1. BPSe4 (space group I-4), (100) surface, 8.4 Å film: TM VBM depth below vacuum 5.34 eV
2. Cs2AgRhF6 (space group Fm-3m): PBEsol Poisson's ratio ν_H in the Hill approximation 0.358, v_L (polycrystal) 3.570 km/s, transverse sound velocity v_t of the polycrystalline aggregate 1.680 km/s, elastic Debye temperature θ_D 219.2 K
3. Ti4O5 (space group I4/m), Nb at the Ti position (Nb(Ti)), 1 of 16 replaced: HSE06 (remark: doubtful: the cell isn't fully relaxed) mean density of states in a window of roughly ±0.4 eV centred on E_F 0.236 states/eV per atom
4. Cd2Hg2ZnSe5 (space group I-4m2): PBEsol formation enthalpy -0.43 eV per atom
5. Pt5Se8Te2 (space group P-1), S substituting for Se (site 1 of 4), 1 in 16: r2SCAN+D3(BJ) energy of substitution -0.07 eV
6. Ag3In (100) (space group I4/mmm), film thickness 6.2 Å: PBEsol mean density of states in a window of roughly ±0.2 eV centred on E_F 0.333 states/eV per atom
7. BaCrP2O7 (space group P-1): HSE06 unit-cell edge length a 5.359 Å, lattice parameter b 7.498 Å, c-axis lattice parameter 7.608 Å; vs experiment: a = 5.382, b = 7.271, c = 7.589 Å (diffraction, on the paper's own axes)
8. Zr2Ti2TeSe4S3 (space group Pm): LDA (remark: doubtful: it includes the strain energy of another functional's geometry) formation enthalpy -1.36 eV per atom
9. KNa2 (space group P63/mmc), (10-10) surface, 19.0 Å film: r2SCAN vacuum work function 2.41 eV
10. Sc2Pt8As (space group P4/mmm), neutral Sc vacancy (V(Sc)), 33 atoms/cell: PBEsol mean density of states in a window of roughly ±0.4 eV centred on E_F 0.556 states/eV per atom
11. Ti3WRu4 (space group R-3m): SevenNet-0 (machine-learned potential) V/N 14.8 A^3/atom
12. PdCo2Ta4Se12 (space group C2/m), sheet, 1L: r2SCAN+D3(BJ) (remark: doubtful) vacuum work function 5.38 eV
13. germanium carbide (space group P42/mnm): N12 B_0 178 GPa
14. Rb2TeBr4I2 (space group I4/m), Cl at the Br position (Cl(Br)), 1 of 20 replaced: PBEsol computed largest energy gap near the Fermi level 1.667 eV, computed gap between the highest occupied and lowest unoccupied levels 1.667 eV
15. ZrPtZnIn (110) (space group F-43m), film thickness 9.3 Å: PBEsol computed E_g 0.00 eV
16. LaYMg6 (space group P4/mmm): SevenNet-0 (machine-learned potential) isotropic shear modulus μ (Hill approximation) 13.94 GPa, VRH Young's modulus 37.31 GPa, c11 60.89 GPa, c12 21.59 GPa, c13 33.00 GPa, c33 48.39 GPa
17. InGa3AlP3As2 (space group C222): HSE06 density 4.417 g/cm³, mean nearest-neighbour (NN) spacing 2.415 Å, unit-cell edge length a 5.627 Å, lattice parameter b 28.15 Å, c-axis lattice parameter 5.636 Å, avg. distance from In to its 4 NNs 2.527 Å
18. W2MoVO8 (010) (space group Cmmm), film thickness 6.8 Å: r2SCAN (remark: doubtful) vacuum work function 5.57 eV
19. MgY3N, (10-10) film, roughly 8 Å in thickness, corresponding to a {211} face of the cubic parent: PBEsol unit-cell edge length a 6.814 Å, lattice parameter b 16.70 Å, mean nearest-neighbour (NN) spacing 2.408 Å, vertical distance between the top and bottom atoms 7.654 Å
20. SrBiO2Cl (space group P21/m): PBEsol computed E_g 3.55 eV; vs experiment: SrBiO2Cl (Cmcm): band gap 3.5 eV (powder)
21. YScAl2N4 (space group R3m): PBEsol V/N 10.5 A^3/atom
22. SrB2MnO6 (space group R-3), neutral B vacancy (V(B)), 40 atoms/cell: MS1 (remark: doubtful) net magnetic moment of the simulation cell (spin only) 9 μB, highest spin moment of any atom 2.760 μB
23. Rb2LiIrH6 (space group P-3m1): WC electron effective mass m* 1.04 m_e
24. RuNi3Al4 (space group P4/mmm): PBEsol formation enthalpy -0.67 eV per atom